Computed values

When rhombohedral CdRuPSb in R3m is calculated with PET-OMAD-S (machine-learned potential), the elastic tensor component C11 is 64.69 GPa, the elastic tensor component C12 is 168.9 GPa, the elastic tensor component C13 is 42.19 GPa, the elastic tensor component C33 is 73.83 GPa and the elastic tensor component C44 is -218.8 GPa.

We ran MACE-MPA-0 (machine-learned potential) on Mg4As2O9 in P-3 (P-3 order with 25% unlike pairs) and found that its heat of formation is -1.93 eV/atom.

When matlockite-type SrFBr in P4/nmm is calculated with DFT-HSE06, the calculated lowest direct band-gap energy E_dir is 6.287 eV.

When tetragonal SiO2 in I-4 (ε_biax = -0.75% in the (110) plane) is calculated with DFT-PBE, the strain energy is 0.599 meV/atom and the average of the two in-plane principal stresses (tension taken as positive) is -0.491 GPa.

We ran DFT-PBEsol on orthorhombic NaScSe2O6 in Pnma (applied [010]–[100] shear of +2.25%) (remark: doubtful: the cell isn't fully relaxed) and found that its calculated bandgap energy is 3.80 eV. As measured, unstrained NaScSe2O6 (Pnma) has an optical gap of 5.5 eV (298 K, UV-vis diffuse reflectance).

When orthorhombic HfMoWTiO8 in Pmmm (ε_biax = +1% in the (100) plane) is calculated with DFT-PBE, the longest Mo bond length in the first coordination shell is 2.087 Å and the strain perpendicular to the (100) plane is -0.951 %.

We ran DFT-r2SCAN on KO4Cl in F-43m and found that its calculated bandgap energy is 5.68 eV. In the lab, KO4Cl (Pnma) shows a band gap of 6.0 eV (approximate value).

When rhombohedral RbBiS2 in R-3m is calculated with HSE06@PBE, the calculated lowest direct band-gap energy E_dir is 2.402 eV.

We ran DFT-r2SCAN on trigonal S in P3121 and found that its elastic tensor component C33 is 120.8 GPa, its elastic tensor component C44 is 4.20 GPa and its Poisson's ratio ν_H in the Hill approximation is 0.269. When S (amorphous, glassy) is measured, the Poisson's ratio is 0.379 (273 K).

We ran DFT-PBEsol on YLaAl2O6 in P-3m1 and found that its m_e* is 0.40 mₑ.

When orthorhombic TiZr2O6 in Immm (under 10 GPa) is calculated with DFT (LDA), the unit-cell edge length a is 3.477 Å, the cell length b is 4.890 Å, the c-axis lattice parameter is 10.30 Å, the density is 6.189 g/cm³, the mean nearest-neighbour distance is 2.075 Å and the shortest Ti nearest-neighbour distance is 2.049 Å.

When hexagonal MnS in P63/mmc (under 9 GPa) is calculated with DFT-PBE, the calculated bandgap energy is 0.00 eV.